Compound  Symmetry  Case  expt.  Theory  Remark  Result
cotunnite-type CaH2  Pnma  on the r2SCAN structure  cohesive energy 2.75 eV per atom  RPA  -  atomization energy per atom 2.71 eV/atom
tetragonal perovskite BaO₃Ti  -  on the r2SCAN structure  band gap 3.3 eV (n-type)  r²SCAN0  -  calculated energy band gap 4.4 eV
AsClHg₃S₄  P6₃mc, no. 186  on the r2SCAN structure  optical gap 2.41 eV (taken as an indirect gap, at room temperature, from a Tauc plot of absorption, on a single crystal)  evGW0  -  calculated energy band gap 2.7 eV
Ni₅Pr  P6/mmm, no. 191  -  Debye temperature 334 K (calorimetric)  BEEF-vdW  -  longitudinal acoustic velocity (v_L) 5.05 km/s; transverse sound speed c_T 2.70 km/s; Θ_D 366 K
LaPt  Cmcm, no. 63  -  -  r2SCAN  -  average volume per atom 25 Å^3/atom
zinc-blende BSb  -  -  -  HSE06+D3  -  cell parameter a 5.166 Å
α-MoSi₂  -  -  volume 13.42 Å³/atom (diffraction)  PBEsol  -  average volume per atom 13 Å^3/atom
bromellite (BeO)  -  -  shear modulus 159.2 GPa, Young's modulus 345 GPa, Poisson's ratio 0.26 (ceramic, 99.5% BeO), C11 460.6 GPa (wurtzite, 298 K, ultrasonic), C12 126.5 GPa (bromellite, single crystal), C13 88.5 GPa (wurtzite, 298 K, ultrasonic)  LDA  -  isotropic shear modulus 163 GPa; isotropic Young's modulus 397 GPa; isotropic Poisson ratio ν 0.215; c11 464 GPa; c12 135 GPa; c13 96.1 GPa
ceria (CeO2)  Fm-3m  -  formation enthalpy -1089.9 kJ/mol (298 K)  BEEF-vdW  -  formation energy from the elements -3.4 eV/atom
ISbSe  Pnma, no. 62  -  band gap 1.61 eV (SbSI type)  r²SCAN+D4  -  calculated energy band gap 1.7 eV
AlHLiO₅P  P-1, no. 2  -  -  r²SCAN0  -  ε_∞ 2.53
B2 TmZn  -  -  shear modulus 38.1 GPa (single crystal, 300 K, Hill average of measured single-crystal elastic constants), Young's modulus 97 GPa (single crystal, 300 K, Hill average of measured single-crystal elastic constants), Poisson's ratio 0.27 (single crystal, 300 K, Hill average of measured single-crystal elastic constants), C11 103.03 GPa (300 K), C12 55.2 GPa (at 300 K)  revTPSS  -  isotropic shear modulus 39.5 GPa; isotropic Young's modulus 100 GPa; isotropic Poisson ratio ν 0.268; c11 104 GPa; c12 56.3 GPa; c13 56.3 GPa
chalcopyrite CdGeAs2  I-42d  on the r2SCAN+rVV10 structure  band gap 0.53 eV  r²SCAN0  -  calculated energy band gap 1.3 eV
C  Fd-3m  -  zone-centre LO phonon 1331 cm⁻¹ (diamond, degenerate with TO, Raman)  optB88-vdW  the same as without the splitting, since it has no polar mode  NAC-corrected ω_max at Γ 1288 cm^-1
NdPO4  P21/c  -  b = 6.95 Å (diffraction, on the paper's own axes)  r²SCAN+D4  -  cell parameter a 6.397 Å; lattice parameter b 6.963 Å; unit cell dimension c 8.134 Å; ∠(a, c) 126.30 deg
Cs2Ba3(P2O7)2  P212121  -  volume 17.60 Å³/atom (296 K, diffraction)  BLYP  -  average volume per atom 19 Å^3/atom